Simulation summary

Compound & Space group & Case & lab value & Functional & Remark & Result \\
\hline
PtPdNi2Ge4 & Pm & +2% biaxial strain in the (001) plane, other dimensions held & - & PET-OMat-S (machine-learned potential) & - & strain-induced change in total energy 10.52 meV/atom; average in-plane stress (tensile positive) 5.228 GPa \\
PbZnSTe & P4/mmm & - & - & WC & - & density of electronic states g(E) within roughly 0.2 eV on either side of the Fermi level 0.370 states/eV per atom; average vF 5.318 10⁵ m/s \\
CdAlInTe4 & I-4 & - & - & PET-MAD-S 1.6 (machine-learned potential) & - & lowest ω_opt(Γ) (< 0 if imaginary) 49.83 cm^-1 \\
TiNbGe2Si2 & F222 & -2% uniaxial strain along [010] & - & PBE & - & density of electronic states g(E) within roughly 0.2 eV on either side of the Fermi level 0.282 states/eV per atom; strain-induced change in total energy 5.459 meV/atom; uniaxial stress (tension positive) -5.783 GPa \\
ScInN2 & R-3m & - & - & PBE & - & elastic stiffness c13 88.90 GPa; elastic stiffness c33 341.4 GPa; elastic stiffness c44 75.92 GPa \\
LiAu3 & I4/mmm & - & - & LDA & - & density of electronic states g(E) within roughly 0.2 eV on either side of the Fermi level 0.227 states/eV per atom; average vF 10.96 10⁵ m/s \\
fcc Cu & - & - & volume 11.60 Å³/atom (diffraction) & LDA & - & atomic volume 10.9 A^3/atom \\
Ag3Ni3Sn2 & P-4m2 & - & - & PBEsol & - & ρ 10.13 g/cm^3; mean distance to the closest neighbouring atom 2.660 Å; lattice parameter a 4.278 Å; lattice parameter c 6.605 Å; average distance from the Ni site to its 12 nearest neighbors 2.797 Å \\
CrFe2 & Fmmm & - & - & rSCAN & not the ground state; doubtful & density of electronic states g(E) within roughly 0.2 eV on either side of the Fermi level 0.687 states/eV per atom; average vF 3.808 10⁵ m/s; spin polarization near the Fermi level 33.34 %; maximum local spin moment 2.451 μB \\
PtCoNi2 & R3m & - & - & PBE & - & formation energy per atom 0.03 eV/atom \\
WMoGeSi3 & Amm2 & +1% uniaxial strain along [100] & - & MACE-MPA-0 (machine-learned potential) & - & strain-induced change in total energy 2.124 meV/atom; uniaxial stress (tension positive) 4.845 GPa \\
double perovskite Ba2ScTaO6 & Fm-3m & - & - & PBEsol & without LO-TO splitting & highest-frequency Γ mode without LO–TO splitting 813 cm^-1 \\
Ti2W3 & Fmmm & -2.25% biaxial strain in the (010) plane, other dimensions held & - & PBE+D3(BJ) & - & density of electronic states g(E) within roughly 0.2 eV on either side of the Fermi level 1.039 states/eV per atom; strain-induced change in total energy 25.96 meV/atom; average in-plane stress (tensile positive) -12.54 GPa \\
In4Al2As3Sb3 & Cm & - & - & r2SCAN & - & ρ 5.155 g/cm^3; mean distance to the closest neighbouring atom 2.630 Å; lattice parameter a 16.17 Å; cell parameter along the b axis 4.359 Å; lattice parameter c 10.48 Å; β (conventional cell) 105.9 degrees \\
CrN & I4/mmm & -2.4% uniaxial strain along [110] & - & PBEsol & doubtful: it includes the strain energy of another functional's geometry & strain-induced change in total energy -2.708 meV/atom \\
AuCdSn2 & P-6m2 & +2.4% uniaxial strain along [11-20] & - & SevenNet-l3i5 (machine-learned potential) & - & strain-induced change in total energy 0.650 meV/atom; uniaxial stress (tension positive) 0.335 GPa \\
PbTiO3 & P4mm & +2.4% biaxial strain in the (001) plane & - & vdW-DF-C09 & - & calculated band-gap energy 1.61 eV \\
IrV2RuO6 & R3 & - & - & r2SCAN+rVV10 & - & magnetization M 0.30 μB/atom \\
WSn2TaS8 & P3m1 & - & - & PBE+D3(BJ) & - & ρ 5.965 g/cm^3; mean distance to the closest neighbouring atom 2.517 Å; lattice parameter a 3.398 Å; lattice parameter c 23.91 Å; average distance from the Ta site to its 6 nearest neighbors 2.491 Å \\
Sr5V3Cr2O15 & P-3m1 & - & - & PBE+U & - & lattice parameter a 5.590 Å; lattice parameter c 11.51 Å \\
MgPbO2 & Amm2 & -1.5% biaxial strain in the (010) plane & - & PBEsol & - & hole effective mass (harmonic mean over directions) 0.650 m_e; strain-induced change in total energy 4.868 meV/atom; average in-plane stress (tensile positive) -3.451 GPa \\
InBAsP & R3m & - & - & PET-MAD-S 1.6 (machine-learned potential) & - & lowest ω_opt(Γ) (< 0 if imaginary) 82.64 cm^-1 \\
TaCrC2 & R-3m & - & - & PBEsol & - & magnetization M 0.40 μB/atom \\
Bi2O2Se & I4/mmm & - & - & PET-OMAD-S (machine-learned potential) & - & lowest ω_opt(Γ) (< 0 if imaginary) 40.47 cm^-1 \\
Sr2ZrTiO6 & I4/m & - & - & AM05 & - & atomic volume 12.8 A^3/atom \\
InAl3N4 & Cm & -0.5% uniaxial strain along [001] & - & PBE+D3(BJ) & doubtful & hole effective mass (harmonic mean over directions) 0.852 m_e \\
Pd2GeSi & Pmn2_1 & +1.5% uniaxial strain along [001] & - & r2SCAN & - & calculated band-gap energy 0.00 eV \\
VS2 & - & two-dimensional crystal & - & vdW-DF & doubtful & magnetization M 0.31 μB/atom \\
TaWS4 & - & two-dimensional crystal & - & r2SCAN & doubtful: it includes the strain energy of another functional's geometry & formation energy per atom -1.05 eV/atom \\
CsSnBrCl2 & P4/mmm & - & CsSnBrCl2 (alloy, Pm-3m): band gap 2.42 eV (diffuse reflectance) & PBEsol & - & calculated lowest direct band-gap energy E_dir 0.233 eV \\
BaSrCd4Si4 & Cm & +2% biaxial strain in the (001) plane & - & PBE+D3 & doubtful & density of electronic states g(E) within roughly 0.2 eV on either side of the Fermi level 0.302 states/eV per atom \\
SnSiO4 & C2 & - & - & PBE & - & average electron effective mass 0.66 m_e \\